O2 Si1 (space group Ibam), ε_[100] = -3.6%, uniaxial / rMGGAC / calculated E_gap 7.02 eV; vs experiment: unstrained O2 Si1 (phase not stated): band gap = 9.0 eV (300 K)
Al2SiS (space group I-42d), +1% uniaxial strain along [100] / DFT-PBEsol / calculated E_gap 1.04 eV
Bi3 Ge2 Mg2 P1 (space group C2) / SOGGA / calculated E_gap 0.00 eV
BeMgCd2Te4 (space group P-42m), -1.6% biaxial strain in the (001) plane / DFT-HSE06 / calculated E_gap 2.35 eV
FeTeSe (space group Pmn21) / GW (G0W0 from HSE06) / calculated E_gap 1.30 eV
Ga4N2PAs (space group Pm) / SCAN / calculated E_gap 0.00 eV
α-NaFeO2-type SrHfN2 (space group R-3m) / WC / calculated E_gap 0.17 eV
Ca1 F2 (space group Pnma) / r2SCAN+D3(BJ) / calculated E_gap 8.58 eV; vs experiment: Ca1 F2 (Fm-3m): band gap = 12.2 eV
Ba1 O6 Pb1 W2 (space group Fm-3m) / DFT-HSE06 / calculated E_gap 0.00 eV
CdInGaTe4 (space group I-4) / M05-2X / calculated E_gap 4.08 eV
As2 Bi1 Sc1 Se4 Te2 (space group Cm) / rVV10 / calculated E_gap 0.37 eV
hcp Ag (space group P63/mmc), +6.75% shear strain between [0001] and [11-20] / HSE12s / calculated E_gap 0.00 eV; vs experiment: unstrained Ag (Fm-3m): band gap = 0 eV (a metal, no gap)
zinc-blende MgSe, (111)-plane biaxial strain: +2.4%, cell clamped out of plane / DD-RSH-CAM / calculated E_gap 3.96 eV; vs experiment: unstrained MgSe (zincblende, F-43m): band gap = 4.0 eV
Al2 Ca1 Mg1 Pt2 (space group P-3m1) / DFT-PBEsol / calculated E_gap 0.00 eV
NaGaO2 (space group I-42d), -1% biaxial strain in the (100) plane / mBJ / calculated E_gap 5.49 eV
Al1 P1 S1 Zn1 (space group R3m), (10-10) biaxial strain, ε = +2% / LAK / calculated E_gap 2.77 eV
Li1 O1 (space group P42/mmc), in the AgO lattice / DFT-PBEsol / calculated E_gap 0.00 eV; vs experiment: unstrained Li1 O1 (P63/mmc): optical gap = 3.0 eV (powder, 295 K, UV/Vis diffuse reflectance)
Au2 Ga1 Y3 (space group P4/mmm) / r2SCAN+D3(BJ) / calculated E_gap 0.00 eV
ordered AlP0.5As0.5 (space group P3m1), (0001) biaxial strain, ε = +1.2% / r2SCANh / calculated E_gap 2.54 eV
Co1 Ir3 Sb4 Te4 (space group R3), (0001) biaxial strain, ε = +2.4% / HSE03 / calculated E_gap 0.95 eV
hexagonal diamond Si (space group P63/mmc), -2% biaxial strain in the (11-20) plane / SCAN / calculated E_gap 0.15 eV; vs experiment: unstrained Si (4H, P63/mmc): optical gap = 1.2 eV (single crystal)
Cl1 Cs2 I4 K3 (space group Immm) / DD-RSH-CAM+SOC / calculated E_gap 6.27 eV
Cs1 Ge1 I1 O6 (space group P312), in the RbGeO6I lattice / PBE0 / calculated E_gap 5.37 eV
Cd1 S1 Se1 Te2 Zn3 (space group Cm) / DFT-HSE06 / calculated E_gap 1.68 eV
Li2LaYTe4 (space group P2/m) / DD-RSH-CAM / calculated E_gap 1.80 eV
Be1 Cu2 S4 Si1 (space group I-42m), (100) biaxial strain, ε = +1% / r2SCAN+D4 / calculated E_gap 1.85 eV
antifluorite Mg2Si, (001) biaxial strain, ε = +2% / AK13 / calculated E_gap 0.98 eV; vs experiment: unstrained Mg2Si (antifluorite, Fm-3m): band gap = 0.77 eV (0 K, indirect)
ScSb3Se6 (space group R3m) / DFT (LDA) / calculated E_gap 0.37 eV
Zr6Ta3Ir2Rh (space group Cmmm), +0.75% biaxial strain in the (100) plane / DFT-PBEsol / calculated E_gap 0.00 eV
Ba1 Cu1 Ge3 (space group I4mm), in the BaAuGe3 lattice / DFT-PBEsol / calculated E_gap 0.00 eV
B5N3As2 (space group Imm2) / rSCAN / calculated E_gap 0.00 eV
O1 Zr4 (space group Pm-3m) / rev-vdW-DF2 / calculated E_gap 0.00 eV